First-principles data

| compound | symmetry | system | theory | remark | top optical phonon [cm⁻¹] | measured |
|---|---|---|---|---|---|---|
| Cu1 F6 Sn1 | P-1 | -3% axial strain in the [010] direction | r²SCAN | without LO-TO splitting | 611 | - |
| Cu1 Hf1 Sc2 | P4/mmm | -1% axial strain in the [001] direction | PBEsol | without LO-TO splitting | 200 | - |
| Ga1 Ni1 Zn1 | P4<sub>2</sub>/mmc | - | HSE06 | without LO-TO splitting | 274 | - |
| MgAl2S4 | R-3m | - | vdW-DF3-opt2 | without LO-TO splitting | 575 | - |
| HfNb2Si2C5 | R3m | - | PET-OMat-S (machine-learned potential) | without LO-TO splitting | 806 | - |
| AgCl (silver monochloride) | P6<sub>3</sub>/mmc | - | PET-OMAD-S (machine-learned potential) | without LO-TO splitting | 229 | AgCl (Fm-3m): highest zone-centre phonon 105 cm⁻¹ (290 K, far-infrared reflection) |
| Au1 Ca1 La1 Pd1 | F-43m | - | HSE06 | without LO-TO splitting | 177 | - |
| B2 NiMn | - | +3% axial strain in the [111] direction | HSE06 | without LO-TO splitting | 258 | - |
| B1 Cu1 Rh2 Sc1 | P4/mmm | - | r²SCAN | without LO-TO splitting | 613 | - |
| Zn<sub>2</sub>SiO<sub>4</sub> (zinc orthosilicate) | Cmmm | - | MACE-MPA-0 (machine-learned potential) | without LO-TO splitting | 807 | - |
| Rh2O3(II)-type gallium sesquioxide | - | +2% biaxial (100) strain at constant perpendicular cell length | PBEsol | without LO-TO splitting | 665 | unstrained Ga2O3 (monoclinic beta, C2/m): highest zone-centre phonon 766.7 cm⁻¹ (single crystal, 300 K, Raman scattering) |
| Al3 Co2 Mn1 | P4/mmm | - | r²SCAN | doubtful; without LO-TO splitting | 417 | - |
| C3 N2 Ti6 | C2/m | - | PBEsol | without LO-TO splitting | 743 | - |
| ordered LaRuGe<sub>0.5</sub>Si<sub>0.5</sub> | P4mm | under 6 GPa | HSE06 | without LO-TO splitting | 366 | - |
| In2Se2BrI | Cm | on the lattice of In2Te2BrI | rVV10 | without LO-TO splitting | 217 | - |
| ordered MgIn<sub>1.5</sub>Ga<sub>0.5</sub>O<sub>4</sub> | R-3m | - | MACE-MPA-0 (machine-learned potential) | without LO-TO splitting | 594 | - |
| Fe1 Ta2 V3 | R-3m | - | HSE12s | without LO-TO splitting | 436 | - |
| PdCuIn2 | Fm-3m | - | HSE12s | without LO-TO splitting | 138 | - |
| CaScTaPt2 | I-4m2 | - | PET-MAD-S 1.6 (machine-learned potential) | without LO-TO splitting | 281 | - |
| Re3 Ru5 | P-6m2 | - | PBEsol | without LO-TO splitting | 236 | - |
| Ca4 F4 Se1 Te1 | Cmmm | under biaxial strain of +2% in the (001) plane | PET-OMAD-S (machine-learned potential) | without LO-TO splitting | 365 | - |
| Ba1 Bi1 Ca1 F1 | P4/nmm | - | SevenNet-l3i5+D3(BJ) (machine-learned potential) | without LO-TO splitting | 208 | - |
| CsNaPH | P3m1 | at 3 GPa | SG4 | without LO-TO splitting | 2159 | - |
| 2-manganese tetraphosphide | P-1 | under biaxial strain of +1% in the (010) plane | MACE-MPA-0+D3(BJ) (machine-learned potential) | without LO-TO splitting | 475 | - |
| antiperovskite La<sub>3</sub>InO | Pm-3m | +2.25% axial strain in the [110] direction | PBEsol | without LO-TO splitting | 357 | - |
| SnSe2O6 | P21/c | +2.4% biaxial strain in the (100) plane, other dimensions held | PBEsol | without LO-TO splitting | 837 | - |
| In5P3As2 | R3m | - | r²SCAN | without LO-TO splitting | 329 | - |
| In1 Mg1 N2 V4 | P-6m2 | - | PBEsol | without LO-TO splitting | 636 | - |
| Cu5 W1 | R32 | - | HSE06 | without LO-TO splitting | 225 | - |
| La1 Pd4 Zn1 | Cmmm | under biaxial strain of -4.5% in the (100) plane | r²SCAN | without LO-TO splitting | 271 | - |
| ordered Cd<sub>0.6</sub>Zn<sub>0.4</sub>Se<sub>0.4</sub>Te<sub>0.6</sub> | Imm2 | under biaxial strain of +1% in the (010) plane | HSE06 | without LO-TO splitting | 196 | - |
| rock-salt titanium(IV) carbide | Fm-3m | -1.5% axial strain in the [001] direction | GFN1-xTB (tight binding) | without LO-TO splitting | 430 | - |